Ca<sub>2</sub>Cd<sub>2</sub>O<sub>5</sub>Zn (#166) by DFT-r2SCAN → calculated electronic band gap 1.86 eV
AlMg<sub>2</sub>O<sub>5</sub>Sc (#194) by DD-r2SCANH → calculated electronic band gap 7.34 eV
OPbS<sub>2</sub>Th (#129) by r2SCAN+rVV10 → calculated electronic band gap 1.21 eV
Ba11Te9Cl4 (R-3m) by DFT-HSE06 → calculated electronic band gap 2.58 eV
ordered In<sub>0.5</sub>Ga<sub>0.5</sub>OCl (#13) by DFT-HSE06 → calculated electronic band gap 4.61 eV
O<sub>11</sub>Se<sub>2</sub>V<sub>2</sub> (#15) by DFT-r2SCAN → calculated electronic band gap 2.45 eV
Cl<sub>3</sub>MgRb (#221), start: r²SCAN by GW (G0W0 from r2SCAN) → calculated electronic band gap 7.89 eV
MgNa<sub>3</sub>SSb (#129) by DFT-HSE06 → calculated electronic band gap 1.81 eV
ordered Mg<sub>0.2</sub>Zn<sub>0.8</sub>Cl<sub>2</sub> (#166) by r2SCAN+rVV10 → calculated electronic band gap 5.02 eV
CaGe<sub>3</sub>Pa (#71) by DFT-r2SCAN → calculated electronic band gap 0.00 eV
PdCd (P4/mmm) by DFT-PBE → calculated electronic band gap 0.00 eV
As<sub>6</sub>K<sub>5</sub>Ru<sub>4</sub>Zn<sub>2</sub> (#139) by r2SCAN+rVV10 → calculated electronic band gap 0.00 eV
cubic Na<sub>3</sub>SbSe<sub>4</sub> (#217) by DFT-HSE06 → calculated electronic band gap 1.93 eV
Br<sub>2</sub>CSc<sub>2</sub> (#166) by DFT-HSE06 → calculated electronic band gap 1.51 eV
AlF<sub>2</sub>H (#2) by DFT-HSE06 → calculated electronic band gap 6.25 eV
Ba2PI (R-3m) by DFT-HSE06 → calculated electronic band gap 1.91 eV
AlInSe<sub>4</sub>Zn (#160) by DFT-HSE06 → calculated electronic band gap 0.96 eV
Cl<sub>3</sub>K (#165) by DD-r2SCANH → calculated electronic band gap 5.00 eV
KPb2F5 (Imm2) by DFT-HSE06 → calculated electronic band gap 5.14 eV
Rb4GeO4 (C2/c) by DFT-r2SCAN → calculated electronic band gap 3.18 eV
K4Li2BiSb (Pmma) by HSE06+D3 → calculated electronic band gap 1.34 eV
Hf<sub>2</sub>N<sub>2</sub>Te (#164) by DFT-HSE06 → calculated electronic band gap 0.00 eV
Li<sub>2</sub>Te<sub>3</sub>Th (#148) by DFT-HSE06 → calculated electronic band gap 1.99 eV
TlPbLaF6 (Cmcm) by DFT-r2SCAN → calculated electronic band gap 4.53 eV
LaThRu2 (Pm-3m) by r2SCAN+rVV10 → calculated electronic band gap 0.00 eV
BaCaPb (#62) by DFT-r2SCAN → calculated electronic band gap 0.51 eV
rhombohedral ClOY by DD-r2SCANH with spin-orbit coupling → calculated electronic band gap 7.35 eV
Se<sub>4</sub>TaTl<sub>3</sub> (#217) by DFT-HSE06 → calculated electronic band gap 2.91 eV
RbBa3(N3)Te3 (P21/c) by DFT-HSE06 → calculated electronic band gap 2.48 eV
ZrNCl (P4/nmm) by DFT-HSE06 → calculated electronic band gap 2.73 eV; vs experiment: ZrNCl (R-3m): band gap 2.5 eV
Bi<sub>2</sub>O<sub>2</sub>S (#58) by DFT-HSE06 → calculated electronic band gap 1.55 eV
Na2S (P63/mmc) by DFT-HSE06 → calculated electronic band gap 2.75 eV